Ruddlesden-Popper HfO₄Sr₂ (No. 139) (under biaxial strain of +1.6% in the (100) plane, other dimensions fixed) was studied in DFT-PBE, where its calculated band-gap energy equals 3.64 eV. AlBN₂ (No. 160) (uniaxial ε_[0001] = +1%, ε⊥ = 0) was studied in DFT-PBEsol, where its calculated band-gap energy equals 2.95 eV. Within DFT-PBEsol, ordered FeGe₁.₅Si₀.₅ (No. 42) (+1.5% shear deformation between [001] and [010]) is found to have a calculated band-gap energy of 0.00 eV. Br₃CsPb (No. 38) (uniaxial ε_[010] = +2.4%, ε⊥ = 0) was studied in DFT (LDA), where its calculated band-gap energy equals 1.63 eV. Ga3PAs2 (P3m1) was studied in RPBE, where its calculated band-gap energy equals 0.68 eV. Within DFT (LDA), delta′-NbN (P63/mmc) (+2.4% biaxial strain in the (0001) plane, other dimensions held) is found to have a calculated band-gap energy of 0.00 eV. In experiments on unstrained NbN (phase not stated), the band gap is 0 eV (a metal, no gap). Within PBEsol+SOC, a 2D slab of HfSTe is found to have a calculated band-gap energy of 0.00 eV. rutile-type O₂Si was studied in HSE06@PBE, where its calculated band-gap energy equals 7.15 eV. Measurements on it find an optical gap of 8.75 eV (single crystal, 290 K, optical absorption threshold). Within HSE06@PBE, beta-N₄Sn₃ is found to have a calculated band-gap energy of 1.31 eV. In the lab, N4Sn3 (γ, spinel, Fd-3m) shows a band gap of 1.55 eV. AsAu₂BiO₈ (No. 5) (using the Au₂SbAsO₈ cell parameters) was studied in HSEsol, where its calculated band-gap energy equals 2.43 eV. InNTi₃ (No. 221) was studied in DFT-HSE06, where its calculated band-gap energy equals 0.00 eV. Within DFT-HSE06, 3R-MoS₂ is found to have a calculated band-gap energy of 1.33 eV.